Q: What does DFT (r2SCAN) give for Hf4PtCu (Cmmm)?
A: The volume is 19.0 Å³/atom.

Q: What does DFT (r2SCAN) give for Li2UTi2S6 (C2/m)?
A: The volume is 19.4 Å³/atom.

Task: estimate the DFT (r2SCAN) result for ZrPdGa (P6_3/mmc).
Answer: volume 17.1 Å³/atom

Q: What does DFT (r2SCAN) give for ScRu2Si (Fm-3m)?
A: The volume is 14.1 Å³/atom.

Q: What does r2SCAN+rVV10 give for Ag3OsBr9 (Cc)?
A: The volume is 28.4 Å³/atom.

Q: What does r2SCAN+rVV10 give for C9H10Br3NO (P-1)?
A: The volume is 10.8 Å³/atom.
In the lab, it shows a volume of 11.17 Å³/atom (150 K, diffraction).

Task: estimate the DFT (r2SCAN) result for Y4Ir3Ag (P4/mmm).
Answer: volume 20.7 Å³/atom

Task: estimate the r2SCAN+rVV10 result for NaLiAl2Te4 (I-4).
Answer: volume 31.8 Å³/atom

Task: estimate the r2SCAN+rVV10 result for Cs2Ag2PuSe4 (C2/m).
Answer: volume 29.5 Å³/atom

Q: What does r2SCAN+rVV10 give for K3SmTb2Te6 (C2/m)?
A: The volume is 35.4 Å³/atom.

Q: What does r2SCAN+rVV10 give for Rb3SiPo3 (C2/m)?
A: The volume is 42.5 Å³/atom.

Q: What does DFT (r2SCAN) give for Y2PdPt5 (Pbam)?
A: The volume is 17.2 Å³/atom.